Calculated properties

1. monoclinic Nb2Mg3O8 (C2/m): DFT-HSE06 shortest Nb nearest-neighbour distance 1.829 Å, longest Nb bond length in the first coordination shell 1.910 Å
2. rhombohedral Cu3Se2 (R32): WC atomic volume 17 Å³/atom [lab value: Cu3Se2 (P-421m): volume = 17.56 Å³/atom (diffraction)]
3. Ti3AlB4 (Pmmm): DFT-PBEsol calculated bandgap 0.0 eV
4. tetragonal Pd2PtAg (P4/mmm): HSE03 (remark: doubtful) density of states within about 0.2 eV of the Fermi energy 0.707 states/eV per atom, mean magnitude of the group velocity on the Fermi surface 4.008 10⁵ m/s
5. hexagonal CuSr2LiAs2 (P-6m2): DFT-HSE06 (remark: doubtful: it includes the strain energy of another functional's geometry) formation energy per atom -1.0 eV per atom
6. Sn3Ge4 (R-3m): DFT (LDA) density of states within about 0.4 eV of the Fermi energy 0.075 states/eV per atom
7. rhombohedral MgNa2C2O6 (R-3): optB88-vdW calculated minimum vertical band gap 4.497 eV
8. AlB2-type ScB2 (P6/mmm), +1.5% uniaxial strain along [0001]: DFT-PBEsol lattice parameter a 3.122 Å, cell parameter along the c axis 3.541 Å, ρ 3.697 g cm⁻³, avg. NN distance r_NN 2.044 Å, shortest Sc nearest-neighbour distance 2.527 Å, longest Sc bond length in the first coordination shell 2.527 Å [lab value: unstrained ScB2 (AlB2 type, P6/mmm): a = 3.148 Å (X-ray powder diffraction), density = 3.665 g/cm³ (calculated from lattice constants, X-ray)]
9. cubic PdRuYLa (F-43m): DFT-r2SCAN ρ 8.239 g cm⁻³, avg. NN distance r_NN 3.054 Å, lattice parameter a 7.053 Å, avg. NN distance at the Ru site (8 neighbors) 3.054 Å
10. trigonal SnTlScBr6 (P312), +1.5% uniaxial strain along [1-100]: DFT-PBEsol (remark: without LO-TO splitting) highest optical phonon frequency at Γ 227 cm^-1
11. triclinic W2BiCuO8 (P1): HSEsol calculated bandgap 2.5 eV [lab value: band gap = 1.8 eV (powder, UV-visible absorption)]
12. rhombohedral AlIn5Sb6 (R3): DFT-r2SCAN atomic volume 34 Å³/atom
13. tetragonal BiNi5Te2 (I4/mmm): DFT-r2SCAN density of states within about 0.2 eV of the Fermi energy 0.674 states/eV per atom
14. Cs2SnBr3ClI2 (Fmm2): DFT-PBEsol average electron effective mass 0.30 m_e
15. As2Sb2S3Se3 (R3m): PET-OMAD-S+D3(BJ) (machine-learned potential) G_H 24.58 GPa, polycrystalline Young's modulus (Hill) 62.87 GPa, C11 83.56 GPa, C12 30.17 GPa, C13 33.57 GPa, C33 66.26 GPa
16. tetragonal Be2Li2PAs (P4mm): DFT-PBEsol C13 22.91 GPa, C33 107.9 GPa, C44 39.21 GPa, ν (Hill average) 0.225, polycrystalline longitudinal sound velocity 6.356 km s⁻¹, v_t (polycrystal) 3.786 km s⁻¹
17. rhombohedral ZnHg2MgSe4 (R3m): DFT-PBEsol frequency of the lowest Γ-point optical mode (negative values denote imaginary frequencies) 19.80 cm^-1
18. cubic Cu3AsS4 (P-43m), +0.8% biaxial strain in the (001) plane: DFT-HSE06 (remark: doubtful) calculated minimum vertical band gap 0.840 eV [lab value: unstrained Cu3AsS4 (Pmn21): smallest direct gap = 1.44 eV (optical and photocurrent spectra)]
19. tetragonal In2ScYN4 (P4mm), -3% uniaxial strain along [001], other dimensions held: Hartree-Fock calculated bandgap 8.5 eV
20. r-BN (R3m), -1.5% biaxial strain in the (0001) plane: r2SCAN+rVV10 lattice parameter a 2.465 Å, cell parameter along the c axis 9.669 Å, ρ 2.431 g cm⁻³, avg. NN distance r_NN 1.423 Å, shortest B nearest-neighbour distance 1.423 Å, longest B bond length in the first coordination shell 1.423 Å [lab value: unstrained BN (rhombohedral, R3m): a = 2.507, c = 10 Å, density = 2.25 g/cm³]
21. monoclinic Mg2CaSb2 (C2/m): PET-OMAD-S (machine-learned potential) bulk elastic modulus 40 GPa
22. kesterite-type ZnCu2GeTe4, -1.5% biaxial strain in the (001) plane: revM06 (remark: doubtful) calculated bandgap 2.3 eV
23. cubic ZnNiCoZr (F-43m): optB88-vdW formation energy per atom -0.4 eV per atom
24. orthorhombic Zn3TeS2 (I212121), +3% biaxial strain in the (001) plane: DFT (LDA) ΔE vs. the undeformed cell 12.46 meV per atom, average of the two in-plane principal stresses (tension taken as positive) 3.297 GPa
25. MgCd2PbSSe3 (Pm): DFT-PBEsol static ε_r 13
26. monoclinic Bi2SnIn2 (C2/m), -0.5% biaxial strain in the (100) plane: DFT-PBEsol atomic volume 28 Å³/atom
27. W4Rh (I4/mmm): MACE-MPA-0 (machine-learned potential) C44 100.5 GPa, ν (Hill average) 0.367, polycrystalline longitudinal sound velocity 4.603 km s⁻¹, v_t (polycrystal) 2.111 km s⁻¹, Debye temperature Θ_D from the average sound velocity 283.6 K
28. SnSe2 (I4/mmm): DFT (LDA) calculated bandgap 0.0 eV [lab value: SnSe2 (P-3m1): band gap = 1.0 eV]
29. tetragonal Al2PAs (P-4m2): HSE12s calculated bandgap 1.9 eV
30. rhombohedral In3BAsSb3 (R3m): PET-OMat-S (machine-learned potential) formation energy per atom 0.2 eV per atom
31. monoclinic Pb6SSe5 (C2/m), -0.5% biaxial strain in the (100) plane: DFT-r2SCAN ΔE vs. the undeformed cell 0.355 meV per atom, average of the two in-plane principal stresses (tension taken as positive) -0.388 GPa
32. monoclinic VNbTiN3 (Cm): DFT-PBEsol (remark: without LO-TO splitting) highest optical phonon frequency at Γ 661 cm^-1